Simulation summary

HgZnS2 (space group R3m), +2% biaxial strain in the (0001) plane
functional: GGA-PBE
ε_⊥ (normal to the (0001) plane): -1.385 %

AsNbO4 (space group Cmmm)
functional: GGA-PBE
remark: doubtful: the gap is so narrow that the bands may be inverted
hole effective mass (harmonic mean over directions): 1.316 m_e

Sn2Rb2O3 (space group #166), keeping the K2Sn2O3 lattice
functional: SevenNet-0 (machine-learned potential)
lowest optical-branch frequency at the BZ center (negative for an imaginary mode): 42.59 cm-1

fcc calcium (space group #225)
functional: r²SCAN
mean density of states in a window of roughly ±0.2 eV centred on E_F: 1.126 states/eV per atom

SnPbRb2I6 (space group #123)
functional: PET-MAD-S 1.6 (machine-learned potential)
E_form: -1.19 eV atom⁻¹

ZnAgPt2 (space group #47)
functional: GGA-PBEsol
remark: without LO-TO splitting
highest-frequency Γ mode without LO–TO splitting: 202 cm-1

GeTi2O6 (space group #5)
functional: RPBE
mean atomic volume: 18.2 Å3/atom

GeBi3SbS7 (space group P3m1)
functional: rVV10
mean atomic volume: 25.5 Å3/atom

hcp magnesium, +2.25% strain applied along the [11-20] axis
functional: PBE+D2
mean atomic volume: 20.9 Å3/atom
lab value: unstrained Mg (P63/mmc): volume 23.79 Å³/atom (diffraction)

paraelectric lithium niobate (space group #167), biaxially strained by +3% in the (0001) plane
functional: r²SCAN
mean atomic volume: 11.0 Å3/atom
lab value: unstrained LiNbO3 (R-3c): volume 10.29 Å³/atom (diffraction)

MgSiNSb (space group P3m1), +2% uniaxial strain along [0001], other dimensions held
functional: SevenNet-0+D3(BJ) (machine-learned potential)
remark: doubtful: it relaxed to a cell whose proportions differ from the given one's by over 8%; without LO-TO splitting
highest-frequency Γ mode without LO–TO splitting: 814 cm-1

GaYBa2S5 (space group #36), -1.5% biaxial strain in (010), no Poisson relaxation
functional: HSE
computed E_gap: 2.79 eV

MgZnO2 (space group P3m1), P3m1 order with 17% unlike pairs
functional: GGA-PBEsol
a-axis lattice constant: 3.263 angstrom
length of lattice vector c: 15.44 angstrom
mass per unit volume: 4.258 g/cc
average nearest-neighbor distance: 1.973 angstrom

SnVSe4 (space group #164)
functional: PBE+D3(BJ)
net magnetic moment μ: 0.18 μB/atom

ordered WSe1.25Te0.75 (space group #156), -1.5% [1-100] uniaxial strain, lateral dimensions fixed
functional: RPBE
remark: doubtful
electron band mass: 0.45 m_e

disilicon dinitride oxide (Si2N2O) (space group #36), +3% biaxial strain in (100), no Poisson relaxation
functional: PBE+D3
electron band mass: 0.44 m_e